DFT results

TaNbS3Se (P3m1), +1.6% biaxial strain in the (0001) plane by PBE+D3(BJ) -> electronic DOS in a window of about ±0.2 eV centered on the Fermi energy 0.860 states/eV per atom, E_strained − E_unstrained 6.723 meV per atom, direction-averaged in-plane stress σip (positive for tension) 3.554 GPa
MnNbO4 (Cmmm) by PBEsol (remark: not the ground state) -> highest spin magnetic moment among all atomic sites 3.544 μ_B
AlB5N6 (Amm2) by LAK -> conduction-band effective mass 0.67 m₀
MgGeO3 (C2/m) by WC -> direction-averaged hole mass mh (harmonic mean) 2.928 m₀
BiAlO3 (R3m), [11-20] axis strained uniaxially by -0.75% by AM05 -> direction-averaged hole mass mh (harmonic mean) 1.367 m₀
Nd2Ni12As7 (P-6) by PBE -> E_form -0.53 eV/atom
Sr3SiSe (P3m1), pressure: 4 GPa by PBE -> a-axis length 4.832 Å, unit-cell parameter c 7.563 Å, crystal density 4.016 g/cm3, average nearest-neighbour interatomic distance 3.071 Å, minimum first-shell distance around Sr 2.849 Å, longest center-to-vertex distance in the Sr coordination polyhedron 3.665 Å
ScSn3Si4 (Pm-3m) by PW91 -> electronic DOS in a window of about ±0.2 eV centered on the Fermi energy 0.613 states/eV per atom
HfSiO4 (Cmmm), constrained to the HfGeO4 lattice by LDA -> lowest optical phonon frequency at Γ (imaginary shown as negative) 158.7 cm-1, ⟨ε∞⟩ 4.408, n∞ (orientational average) 2.100; vs experiment: unstrained HfSiO4 (phase not stated): electronic permittivity 3.8
Hf3ZrO8 (P1) by r2SCAN -> conduction-band effective mass 1.47 m₀
trigonal Te, (0001) in-plane biaxial strain of -0.8% by PBE+D3(BJ) -> average volume per atom 31.4 Å3/atom; vs experiment: unstrained Te (P3121): volume 33.94 Å³/atom (diffraction)
CdZnTe2 (P3m1), +2% biaxial strain in the (0001) plane by HSE06@PBE -> theoretical bandgap energy 1.42 eV